Simulation summary

We ran r²SCAN+D3 on Ti2GaN MAX phase and found that its shear modulus of a randomly oriented polycrystal is 125 GPa, its isotropic Young's modulus is 305 GPa, its Poisson coefficient ν in the isotropic approximation is 0.216, its elastic stiffness c11 is 340 GPa, its elastic stiffness c12 is 86.1 GPa and its elastic stiffness c13 is 110 GPa. We ran DFT-PBEsol on PbCrO4 (space group P2_1/c) and found that its shear modulus of a randomly oriented polycrystal is 21.0 GPa, its isotropic Young's modulus is 54.7 GPa, its Poisson coefficient ν in the isotropic approximation is 0.302, its elastic stiffness c11 is 106 GPa, its elastic stiffness c12 is 17.7 GPa and its elastic stiffness c13 is 31.3 GPa. We ran DFT (LDA) on CuInTe2 (space group I-42d) and found that its shear modulus of a randomly oriented polycrystal is 22.5 GPa, its isotropic Young's modulus is 59.6 GPa, its Poisson coefficient ν in the isotropic approximation is 0.323, its elastic stiffness c11 is 74.9 GPa, its elastic stiffness c12 is 47.4 GPa and its elastic stiffness c13 is 46.5 GPa. Measurements on it find a Young's modulus of 64 GPa (chalcopyrite, ultrasound) and a Poisson's ratio of 0.313. When 1T-TiSe2 is calculated with r²SCANh, the shear modulus of a randomly oriented polycrystal is 19.0 GPa, the isotropic Young's modulus is 46.1 GPa, the Poisson coefficient ν in the isotropic approximation is 0.215, the elastic stiffness c11 is 111 GPa, the elastic stiffness c12 is 24.5 GPa and the elastic stiffness c13 is 5.2 GPa. As measured, TiSe2 (P-3m1) has a C11 of 120 GPa and a C12 of 42 GPa. When InVO4 (space group Cmcm) is calculated with r²SCANh, the shear modulus of a randomly oriented polycrystal is 47.0 GPa, the isotropic Young's modulus is 120 GPa, the Poisson coefficient ν in the isotropic approximation is 0.280, the elastic stiffness c11 is 225 GPa, the elastic stiffness c12 is 72.0 GPa and the elastic stiffness c13 is 80.7 GPa. When rock-salt EuSe (space group Fm-3m) is calculated with DFT-r2SCAN, the shear modulus of a randomly oriented polycrystal is 34.4 GPa, the isotropic Young's modulus is 83.1 GPa, the Poisson coefficient ν in the isotropic approximation is 0.209, the elastic stiffness c11 is 123 GPa, the elastic stiffness c12 is 9.9 GPa and the elastic stiffness c13 is 9.9 GPa. As measured, it has a C11 of 116 GPa (cubic, 77 K) and a C12 of 12 GPa (cubic, 77 K). When rock-salt YbS (space group Fm-3m) is calculated with SCAN, the shear modulus of a randomly oriented polycrystal is 55.7 GPa, the isotropic Young's modulus is 133 GPa, the Poisson coefficient ν in the isotropic approximation is 0.197, the elastic stiffness c11 is 191 GPa, the elastic stiffness c12 is 14.7 GPa and the elastic stiffness c13 is 14.7 GPa. When K2SO4 (space group Pnma) is calculated with BEEF-vdW, the shear modulus of a randomly oriented polycrystal is 15.2 GPa, the isotropic Young's modulus is 38.8 GPa, the Poisson coefficient ν in the isotropic approximation is 0.278, the elastic stiffness c11 is 50.5 GPa, the elastic stiffness c12 is 19.8 GPa and the elastic stiffness c13 is 18.7 GPa. When it is measured, the shear modulus is 17.4 GPa, the Young's modulus is 44.1 GPa and the Poisson's ratio is 0.27. When gamma′-Ni3Al (space group Pm-3m) is calculated with DFT-PBEsol, the shear modulus of a randomly oriented polycrystal is 97.0 GPa, the isotropic Young's modulus is 251 GPa, the Poisson coefficient ν in the isotropic approximation is 0.295, the elastic stiffness c11 is 274 GPa, the elastic stiffness c12 is 170 GPa and the elastic stiffness c13 is 170 GPa. As measured, it has a shear modulus of 77.8 GPa (L1_2), a Young's modulus of 203.1 GPa (L1_2), a Poisson's ratio of 0.305 (polycrystal, 298 K), a C11 of 227 GPa (γ') and a C12 of 148 GPa (quoted from Yoo). When NaCrSi2O6 (space group C2/c) is calculated with r²SCAN+U, the shear modulus of a randomly oriented polycrystal is 80.2 GPa, the isotropic Young's modulus is 200 GPa, the Poisson coefficient ν in the isotropic approximation is 0.249, the elastic stiffness c11 is 231 GPa, the elastic stiffness c12 is 93.4 GPa and the elastic stiffness c13 is 59.8 GPa. We ran r²SCAN+rVV10 on phenacite (Be2SiO4) and found that its shear modulus of a randomly oriented polycrystal is 103 GPa, its isotropic Young's modulus is 263 GPa, its Poisson coefficient ν in the isotropic approximation is 0.273, its elastic stiffness c11 is 336 GPa, its elastic stiffness c12 is 144 GPa and its elastic stiffness c13 is 93.0 GPa. In the lab, Be2SiO4 (R-3) shows a shear modulus of 98.9 GPa (isotropic average of measured elastic constants), a C11 of 341.9 GPa (phenacite, single crystal, 298 K), a C12 of 148 GPa and a C13 of 136 GPa. We ran rVV10 on rock-salt BaO and found that its shear modulus of a randomly oriented polycrystal is 37.8 GPa, its isotropic Young's modulus is 97.0 GPa, its Poisson coefficient ν in the isotropic approximation is 0.282, its elastic stiffness c11 is 132 GPa, its elastic stiffness c12 is 45.3 GPa and its elastic stiffness c13 is 45.3 GPa. When it is measured, the shear modulus is 35.4 GPa, the Poisson's ratio is 0.297 (rock salt, 298 K, adiabatic, Hill average of single-crystal constants, ultrasonic pulse), the C11 is 125.7 GPa (single crystal, 293 K, ultrasonic) and the C12 is 48.1 GPa (single crystal, 293 K, ultrasonic). We ran vdW-DF2 on rock-salt LaS (space group Fm-3m) and found that its shear modulus of a randomly oriented polycrystal is 35.4 GPa, its isotropic Young's modulus is 90.7 GPa, its Poisson coefficient ν in the isotropic approximation is 0.283, its elastic stiffness c11 is 162 GPa, its elastic stiffness c12 is 23.1 GPa and its elastic stiffness c13 is 23.1 GPa. We ran vdW-DF2 on LiGaO2 (space group Pna21) and found that its shear modulus of a randomly oriented polycrystal is 48.3 GPa, its isotropic Young's modulus is 121 GPa, its Poisson coefficient ν in the isotropic approximation is 0.258, its elastic stiffness c11 is 163 GPa, its elastic stiffness c12 is 60.4 GPa and its elastic stiffness c13 is 43.3 GPa. We ran rev-vdW-DF2 on YAlO3 (space group Pnma) and found that its shear modulus of a randomly oriented polycrystal is 120 GPa, its isotropic Young's modulus is 299 GPa, its Poisson coefficient ν in the isotropic approximation is 0.248, its elastic stiffness c11 is 302 GPa, its elastic stiffness c12 is 128 GPa and its elastic stiffness c13 is 120 GPa. We ran OFR2 on filled skutterudite PrFe4P12 and found that its shear modulus of a randomly oriented polycrystal is 124 GPa, its isotropic Young's modulus is 297 GPa, its Poisson coefficient ν in the isotropic approximation is 0.196, its elastic stiffness c11 is 340 GPa, its elastic stiffness c12 is 74.6 GPa and its elastic stiffness c13 is 74.6 GPa. We ran HSE06+D3 on Eu (space group Im-3m) and found that its shear modulus of a randomly oriented polycrystal is 10.8 GPa, its isotropic Young's modulus is 25.7 GPa and its Poisson coefficient ν in the isotropic approximation is 0.193. In the lab, Eu (bcc, Im-3m) shows a shear modulus of 7.9 GPa (300 K), a Young's modulus of 18.2 GPa and a Poisson's ratio of 0.152. We ran optB86b-vdW on cubic Lu2O3 and found that its shear modulus of a randomly oriented polycrystal is 70.0 GPa, its isotropic Young's modulus is 183 GPa, its Poisson coefficient ν in the isotropic approximation is 0.306, its elastic stiffness c11 is 236 GPa, its elastic stiffness c12 is 118 GPa and its elastic stiffness c13 is 118 GPa. In experiments on it, the shear modulus is 69.31 GPa (Mn2O3 type, polycrystal, 293 K, 96% dense, resonance), the Young's modulus is 200 GPa (ceramic) and the Poisson's ratio is 0.287 (Mn2O3 type, polycrystal, 293 K, 96% dense, resonance). We ran MS2 on InNbO4 (space group P2/c) and found that its shear modulus of a randomly oriented polycrystal is 64.4 GPa, its isotropic Young's modulus is 172 GPa, its Poisson coefficient ν in the isotropic approximation is 0.337, its elastic stiffness c11 is 261 GPa, its elastic stiffness c12 is 147 GPa and its elastic stiffness c13 is 149 GPa. When rutile MnF2 (space group P42/mnm) is calculated with DFT-r2SCAN, the shear modulus of a randomly oriented polycrystal is 28.2 GPa, the isotropic Young's modulus is 77.0 GPa, the Poisson coefficient ν in the isotropic approximation is 0.366, the elastic stiffness c11 is 107 GPa, the elastic stiffness c12 is 89.4 GPa and the elastic stiffness c13 is 79.2 GPa. As measured, MnF2 (P42/mnm) has a shear modulus of 31.65 GPa (rutile, 300 K, Hill average of single-crystal constants, pulse ultrasonic), a Poisson's ratio of 0.349 (rutile, 293 K, Hill average of single-crystal constants, pulse ultrasonic), a C11 of 101.9 GPa (295 K, average of earlier room-temperature measurements), a C12 of 78 GPa (rutile, single crystal, resonance frequency) and a C13 of 72.6 GPa (single crystal, 200 K, ultrasonic velocity). When hcp Zn is calculated with DFT-r2SCAN, the shear modulus of a randomly oriented polycrystal is 42.7 GPa, the isotropic Young's modulus is 107 GPa, the Poisson coefficient ν in the isotropic approximation is 0.257, the elastic stiffness c11 is 211 GPa, the elastic stiffness c12 is 54.8 GPa and the elastic stiffness c13 is 58.1 GPa. In the lab, it shows a shear modulus of 42 GPa (rolled), a Young's modulus of 94 GPa (hexagonal, 298 K), a Poisson's ratio of 0.25 (hcp), a C11 of 161 GPa (hcp), a C12 of 34.2 GPa (single crystal, 298 K, adiabatic) and a C13 of 53 GPa (single crystal, 300 K). We ran r²SCAN+D3 on bertrandite (Be4Si2O7(OH)2) and found that its shear modulus of a randomly oriented polycrystal is 80.5 GPa, its isotropic Young's modulus is 178 GPa, its Poisson coefficient ν in the isotropic approximation is 0.104, its elastic stiffness c11 is 222 GPa, its elastic stiffness c12 is 4.8 GPa and its elastic stiffness c13 is 23.5 GPa. When tetragonal CsPb2Br5 (space group I4/mcm) is calculated with r²SCAN+rVV10, the shear modulus of a randomly oriented polycrystal is 11.3 GPa, the isotropic Young's modulus is 28.2 GPa, the Poisson coefficient ν in the isotropic approximation is 0.252, the elastic stiffness c11 is 39.3 GPa, the elastic stiffness c12 is 22.9 GPa and the elastic stiffness c13 is 10.4 GPa. We ran HSE06+D3 on ReB4 (space group P6_3/mmc) and found that its shear modulus of a randomly oriented polycrystal is 270 GPa, its isotropic Young's modulus is 645 GPa, its Poisson coefficient ν in the isotropic approximation is 0.194, its elastic stiffness c11 is 661 GPa, its elastic stiffness c12 is 144 GPa and its elastic stiffness c13 is 122 GPa.